H2Sb2ZrO6 [P-3m1] was studied in PBE+D3(BJ), where its theoretical band gap equals 3.12 eV. Ba1 O6 Pb1 Sn2 [P4/mmm] (under biaxial strain of +0.8% in the (001) plane) was studied in DFT (PBE), where its theoretical band gap equals 0.58 eV. Within LDA (VWN), Cu1 P1 Te2 [R-3m] is found to have a theoretical band gap of 0.00 eV. La2FeTiO6 [P4/mmm] (at 6 GPa) was studied in AM05, where its theoretical band gap equals 0.00 eV. B4 MgSe was studied in DFT (PBE), where its theoretical band gap equals 2.55 eV. When MgSe (zinc blende, F-43m) is measured, the band gap is 4.05 eV (300 K). Within r2SCAN meta-GGA, C5 Ge7 [R3] is found to have a theoretical band gap of 0.67 eV. Al4Te2SeS [P3m1] (at 1 GPa) was studied in r2SCAN meta-GGA, where its theoretical band gap equals 1.09 eV. Within DFT (PBE), Cl8 Sc1 Ta1 [P2] is found to have a theoretical band gap of 1.98 eV. Within rVV10, Al1 B2 P3 [P3m1] is found to have a theoretical band gap of 0.00 eV. Within DFT (PBEsol), CdHgSSe [P3m1] (+1.5% uniaxial strain along [11-20]) is found to have a theoretical band gap of 0.00 eV. Ga4NPAs2 [Amm2] (Imm2 order with 50% unlike pairs) was studied in DFT (PBEsol), where its theoretical band gap equals 0.00 eV. Al2 As1 In2 P3 [R3m] (constrained to the In$_2$Ga$_2$P$_3$As lattice) was studied in r2SCAN meta-GGA, where its theoretical band gap equals 1.15 eV. Co1 Hf1 Ni1 Si2 [I-4m2] (+3% strain applied along the [001] axis) was studied in DFT-LDA, where its theoretical band gap equals 0.00 eV. Hf1 O4 Sn1 [Pmma] (under biaxial strain of -3% in the (100) plane) was studied in DFT (PBEsol), where its theoretical band gap equals 3.13 eV. hexagonal BaVS$_3$ [P6$_3$/mmc] was studied in DFT (PBE), where its theoretical band gap equals 0.00 eV. Within rev-vdW-DF2, Ge2SSe [Pmn21] (+3% biaxial strain in the (010) plane) is found to have a theoretical band gap of 1.11 eV. In experiments on unstrained Ge2SSe (alloy, Pnma), the band gap is 1.28 eV (optical absorption). rutile VO$_2$ (+2.4% equibiaxial strain in (001), other strain components zero) was studied in WC, where its theoretical band gap equals 0.00 eV. Measurements on unstrained VO2 (phase not stated) find a band gap of 0.67 eV (semiconducting state, below transition). ordered HfS$_{1.5}$Se$_{0.5}$ [P3m1] (external pressure of 2 GPa) was studied in HSEsol, where its theoretical band gap equals 1.02 eV. Within HSE06@PBE, Hf1 O4 Si1 [P2] (sheared by +4.5% between the [001] and [010] axes) is found to have a theoretical band gap of 6.47 eV. In experiments on unstrained Hf1 O4 Si1 (amorphous), the band gap is 6.0 eV. Within r2SCAN+D3(BJ), a freestanding sheet of Cd1 Se2 Sn1 (+0.75% uniaxial strain along the shortest lattice vector) is found to have a theoretical band gap of 1.71 eV. Within HSE06 hybrid DFT, In2PAs [P-4m2] (+3% uniaxial strain along [100]) is found to have a theoretical band gap of 0.30 eV. Within r2SCAN+D4, alpha-Bi$_2$SeO$_5$ (under biaxial strain of -4.5% in the (100) plane) is found to have a theoretical band gap of 3.25 eV. Chevrel phase Mo$_6$CaS$_8$ (-0.8% strain applied along the [0001] axis) was studied in GFN1-xTB (tight binding), where its theoretical band gap equals 0.00 eV. Experiment gives unstrained Mo6CaS8 (Chevrel phase, R-3) a band gap of 0 eV (a metal, no gap). Within HSE06@PBE, Bi5 Sb1 Te6 [P3m1] (under biaxial strain of +0.75% in the (0001) plane) (remark: doubtful: the gap is so narrow that the bands may be crossed or inverted) is found to have a theoretical band gap of 0.04 eV. ordered Al$_{0.25}$In$_{0.75}$N [Pmm2] was studied in r2SCAN meta-GGA, where its theoretical band gap equals 0.00 eV. Within DFT-LDA, ilmenite AgBiO$_3$ (+3.6% strain applied along the [0001] axis) is found to have a theoretical band gap of 0.00 eV. Experimentally, unstrained AgBiO3 (R-3) has an optical gap of 0.8 eV (diffuse reflectance). Ir1 Nb1 Ru2 [Fm-3m] was studied in RPBE, where its theoretical band gap equals 0.00 eV. zinc-blende Si$_{0.5}$Ge$_{0.5}$ [F-43m] (sheared by +1.8% between the [110] and [001] axes) was studied in GW (G0W0@PBE), where its theoretical band gap equals 0.92 eV. When Si0.5Ge0.5 (alloy, amorphous) is measured, the optical gap is 1.45 eV (film, hydrogenated a-Si,Ge:H, about 50 at.% Ge, glow discharge, Tauc plot). Al1 C1 Cr1 Ta1 [P-3m1] (external pressure of 15 GPa) was studied in AM05, where its theoretical band gap equals 0.00 eV. Within HSE06@PBE, ordered Mg$_{0.5}$Cd$_{0.5}$Te [P3m1] is found to have a theoretical band gap of 2.11 eV. Within DFT (PBE), Cs2Na2Sb2O5 [Cm] (+2% biaxial strain in the (010) plane, other dimensions held) is found to have a theoretical band gap of 2.71 eV. Within HSE06 hybrid DFT, a freestanding sheet of Hf1 Mo1 Te4 (biaxially strained in plane by +1.6%) is found to have a theoretical band gap of 0.00 eV.